MoNiP (P-62m): calculated and measured properties

Density: lab: 8.26 g/cm³ (ordered Fe2P (C22) type, measured density) | calculated: r2SCAN meta-GGA 8.47 g/cm³; DFT (PBEsol) 8.052 g/cm³; DFT (PBE) 8.31 g/cm³
Lattice constant a: lab: 5.858 Å (Fe2P type, 298 K, powder X-ray diffraction) | calculated: DFT (PBE) 5.852 Å; DFT (PBEsol) 5.794 Å; r2SCAN meta-GGA 5.808 Å
Volume: lab: 12.24 Å³/atom (diffraction) | calculated: DFT (PBE) 12.35 Å³/atom; HSE06 hybrid DFT 11.96 Å³/atom; r2SCAN meta-GGA 12.13 Å³/atom; MACE-MPA-0 (machine-learned potential) 11.99 Å³/atom; BEEF-vdW 12.4 Å³/atom; DFT (PBEsol) 11.98 Å³/atom; PET-OMat-S (machine-learned potential) 12.34 Å³/atom
Lattice constant c: lab: 3.704 Å (diffraction) | calculated: DFT (PBEsol) 3.707 Å; DFT (PBE) 3.747 Å; r2SCAN meta-GGA 3.735 Å
Band gap: lab: 0 eV (Fe2P type, a metal, no gap) | calculated: BEEF-vdW 0.00 eV; HSE06 hybrid DFT 0.00 eV; DFT (PBEsol) 0.00 eV; r2SCAN meta-GGA 0.00 eV; PBEsol+DMFT 0.00 eV; DFT-LDA 0.00 eV; optB88-vdW 0.00 eV; DFT (PBE) 0.00 eV
Superconducting temperature: lab: 15.5 K (Fe2P type, polycrystal, prepared at 4 GPa, resistivity) | calculated: r2SCAN, by Allen and Dynes formula 10 K; r2SCAN meta-GGA 9.1 K; r2SCAN, by McMillan's formula 9.7 K